Calculated properties

Measurements on LiF (Fm-3m) find an electronic permittivity of 1.9 (table mostly at 300 K). HSE06, on the structure from r2SCAN gives B1 lithium fluoride an electronic permittivity in HSE06 of 1.97. DFT-r2SCAN predicts that KTl4 (I4/mmm) has a magnetic moment of 0.00 μB/atom. r2SCAN+rVV10 predicts that In2SiS4 (P2) has a magnetic moment of 0.00 μB/atom. vdW-DF-cx predicts that LiSbS2 (C2/c) has a density of 4.01 g/cm³, an energy above competing phases of -21 meV/atom and a states at Fermi level of 0.03 per eV per atom. at 0 K, the Pockels tensor gives Cs2S2O3·H2O (C2/m) a largest clamped Pockels coefficient r of 0.00 pm/V, a largest clamped n³r over the permittivity along the field of 0.00 pm/V and a clamped n³r in the best direction of 0.0 pm/V. DFT-r2SCAN gives Li2MgRu (Fm-3m) a density of 4.07 g/cm³ and a states at Fermi level of 0.589 per eV per atom. r2SCAN+rVV10 gives RbBSe2 (C2/c) a density of 4.01 g/cm³, an energy above competing phases of 30 meV/atom and a cohesive energy of 3.88 eV/atom. DFT-PBE gives ZrMoP (P-62m) a spin polarisation of the current, negative for the minority spin of 0.0 %. DFT-r2SCAN gives Be2Nb2O5 (R3m) a volume of 10.2 Å³/atom. In the lab, MgSO4 (Cmcm) shows a density of 2.93 g/cm³. In the lab, MgSO4 (phase not stated) shows a cohesive energy of 2708.1 kJ/mol (298 K). DFT-r2SCAN predicts that MgSO4 (Cmcm) has a density of 3.02 g/cm³, an energy above competing phases of -79 meV/atom and a cohesive energy of 4.79 eV/atom. r2SCAN+rVV10 predicts that KSn2F5 (potassium pentafluorodistannate(II)) (I4/mmm) has a formation energy of -2.64 eV/atom. r2SCAN+rVV10 predicts that LiTlS (P4/nmm) has a calculated band gap of 1.21 eV. r2SCAN, at 300 K with vibrations gives NbNiB2 (Pnma) a volume at 300 K with vibrations by r2SCAN of 9.65 Å³ per atom. r2SCAN+rVV10 gives RbCaH3 (rubidium calcium hydride) (Pm-3m) a change of the mean refractive index with pressure of 10.42 10⁻³ per GPa, a largest stress-optic coefficient of 2.8 per TPa, a largest acousto-optic figure of merit for longitudinal sound of 1.59 10⁻¹⁵ s³/kg and a largest Brillouin figure n⁷p²/ρv of 63.5 10⁻⁹ m² s/kg. DFT-r2SCAN predicts that CuGaSi2As4 (I-42m) has a magnetic moment of 0.00 μB/atom. DFT-r2SCAN predicts that Ba3ReN4I (I4/mcm) has a volume of 23.1 Å³/atom. r2SCAN+rVV10 gives CaSb2O4 (C2/m) an electron effective mass of 1.13 m_e. DFT-PBEsol predicts that TbNi2In (Fm-3m) has a mean linear thermal expansion at 300 K in the full quasi-harmonic approximation by PBEsol of 17.3 10⁻⁶/K and a share of the positive part of the expansion at 300 K that modes with a negative Grüneisen parameter cancel, by PBEsol of 0.0 %. r2SCAN+rVV10 gives RbICl4 (C2/c) a density of 3.21 g/cm³, an energy above competing phases of -56 meV/atom and a cohesive energy of 2.32 eV/atom. DFT-r2SCAN predicts that SrLa2Sc2O7 (I4/mmm) has a density of 5.52 g/cm³, an energy above competing phases of 41 meV/atom and a cohesive energy of 6.78 eV/atom. DFT-r2SCAN predicts that LiNiAl2 (R-3m) has a volume of 12.7 Å³/atom. G0W0 from r2SCAN gives LiBiO2 (Pccm) (start: r²SCAN) a least direct gap by G0W0 from r2SCAN of 3.71 eV and an excess of the least direct gap over the band gap by G0W0 from r2SCAN of 0.07 eV. r2SCAN+rVV10 gives LaTeF (P6_3/mmc) a density of 6.59 g/cm³ and a cohesive energy of 5.63 eV/atom. DFT-r2SCAN predicts that NaIrO3 (Pm-3m) has a magnetic moment of 0.38 μB/atom. r2SCAN+rVV10 predicts that CaPb3Br8 (R-3m) has a magnetic moment of 0.00 μB/atom. r2SCAN, for the best-conducting or the mean polarisation gives BaPd2Sb2 (P4/nmm) an energy of the lowest plasmon for the best-conducting or the mean polarisation of 12.67 eV. r2SCAN, for the best-conducting or the mean polarisation gives SrRhGe3 (I4mm) an energy of the lowest plasmon for the best-conducting or the mean polarisation of 15.35 eV. DFT-r2SCAN predicts that CsZnF3 (P63/mmc) has a density of 4.72 g/cm³, an energy above competing phases of 18 meV/atom and a cohesive energy of 3.73 eV/atom. r2SCAN, fully quasi-harmonic predicts that Y2S3 (yttrium sesquisulfide) (R-3c) has a mean linear thermal expansion at 300 K in the full quasi-harmonic approximation by r2SCAN of 6.7 10⁻⁶/K. DFT-r2SCAN gives Li2IrAs (F-43m) a volume of 13.0 Å³/atom. DFT-r2SCAN predicts that Hf2NiIr4Pt (P4/mmm) has a magnetic moment of 0.00 μB/atom. Experimentally, YZn3 (Pnma) has a volume of 18.62 Å³/atom (diffraction). DFT-r2SCAN gives YZn3 (Pnma) a volume of 18.0 Å³/atom.